Calculated properties

We ran DFT (PBEsol) on rocksalt LiF and found that its V/N is 8.0 Å3/atom. Measurements on it find a volume of 8.17 Å³/atom (diffraction).